hybrid DFT (HSE06) gives monoclinic SrCrO4 a smallest HSE06 direct gap between the first and second conduction bands near the band edge (up to 5 eV) of 0.00 eV. DFT (r2SCAN) predicts that cubic BaPdSi (space group P2_13, no. 198) has a volume per atom of 25.1 Å³ per atom. DFT (r2SCAN) predicts that Ba4O3H2 (space group Cmce) has a volume per atom of 21.0 Å³ per atom. DFT (r2SCAN) predicts that tetragonal Li4OCl2 (space group I4/mmm, no. 139) has a heat of formation of -2.02 eV atom⁻¹. the study of adsorption in HSE06+D4 (starting from r2SCAN's structures) predicts that a (20-1)-oriented monoclinic Cu2ZrSe3 surface (space group C2/m, no. 12) has an adsorption energy of oxygen from HSE06 with the D4 dispersion correction of 1.44 eV, an adsorption energy of sulfur from HSE06 with the D4 dispersion correction of 0.41 eV and a HSE06+D4 adsorption energy difference (O minus S) of 1.025 eV. DFT (r2SCAN) predicts that orthorhombic Ba3Sr4O7 (space group Immm, no. 71) has a volume per atom of 19.0 Å³ per atom. r2SCAN+rVV10, against HSE06's band edges predicts that a substitutional P impurity at the S site (P_S) in rhombohedral RbYS2 (space group R-3m, no. 166) has an energy separation between the deepest defect level and the nearest band edge of 1.36 eV, a donor ionization energy of 2.48 eV and an acceptor ionisation energy (EA − EV) of 1.36 eV. r2SCAN+rVV10 gives orthorhombic Ag16Sn7WTe8S16 (space group Fmm2, no. 42) a heat of formation of -0.21 eV atom⁻¹. DFT (r2SCAN) predicts that monoclinic Pb15HfZr16O48 (space group Cm, no. 8) has a maximum local magnetic moment of 0.14 Bohr magnetons, a μ0M of 0.01 T and an absolute spin polarisation at the Fermi level of 19 %. DFT (r2SCAN) gives F in an interstitial position (F_i) in hexagonal Ti2SiC (space group P6_3/mmc, no. 194) a ΔV on adding one F atom of 9.9 Å³ and a change in total magnetic moment of the cell on adding one F atom of 0.00 Bohr magnetons. DFT (PBEsol) predicts that beta-NaFeO2-type ZnGeN2 has a volume per atom of 11.3 Å³ per atom. Experiment gives it a volume of 11.40 Å³/atom (diffraction). DFT (r2SCAN) gives a (210)-oriented tetragonal Zr5TaSi4 surface (space group P4/m, no. 83) an electron work function of 3.77 eV. G0W0 with spin-orbit coupling gives hexagonal antiperovskite Ba3SbN (space group P63/mmc) a calculated band gap of 1.41 eV. r2SCAN+rVV10 predicts that MnNiP2 (space group Pmc21) has a heat of formation of -0.52 eV atom⁻¹. G0W0@r2SCAN gives orthorhombic Ca3VN3 (space group Cmcm, no. 63) a calculated fundamental band gap from G₀W₀ of 1.67 eV. DFT (r2SCAN) predicts that Cl in an interstitial position (Cl_i) in rhombohedral Zr4CN3 (space group R-3m, no. 166) (remark: with one N atom pushed out of its site) has a ΔV on adding one Cl atom of 23.3 Å³. DFT (r2SCAN) gives AgHgS (space group P21/c) a heat of formation of -0.11 eV atom⁻¹. DFT (r2SCAN) gives monoclinic CaAs2P (space group C2/m, no. 12) a crystallographic density Dx of 4.10 g/cm3, an energy above the convex hull of competing phases of 7 meV/atom, a cohesive energy of 3.50 eV atom⁻¹ and a Fermi-level density of states of 0.02 per eV per atom. r2SCAN+rVV10 gives BaCaPrBiO6 (space group P-1) a volume per atom of 15.7 Å³ per atom. DFT (r2SCAN) gives Pt at infinite dilution in tetragonal Ti8CN4 (space group P-4m2, no. 115) a Ti-site substitutional solution enthalpy of Pt of 1.48 eV, an enthalpy of solution of Pt substituting for Ti at the solubility limit of 3.53 eV and a ΔV per Pt-for-Ti substitution of 0.7 Å³. DFT (r2SCAN) predicts that Ti2NbZn (space group Fm-3m) (no spin) has a crystallographic density Dx of 6.50 g/cm3, a cohesive energy of 4.37 eV atom⁻¹ and a Fermi-level density of states of 1.024 per eV per atom. r2SCAN+rVV10 gives triclinic Ca35NbN12Te18 (space group P1, no. 1) a volume per atom of 24.3 Å³ per atom. DFT (r2SCAN) gives a (10-12)-oriented hexagonal Hf5Sb3 surface (space group P6_3/mcm, no. 193) an electron work function of 3.93 eV. r2SCAN+U predicts that triclinic ordered Cs0.75Rb0.25CuS2O8 (space group P-1, no. 2) has a heat of formation of -1.49 eV atom⁻¹.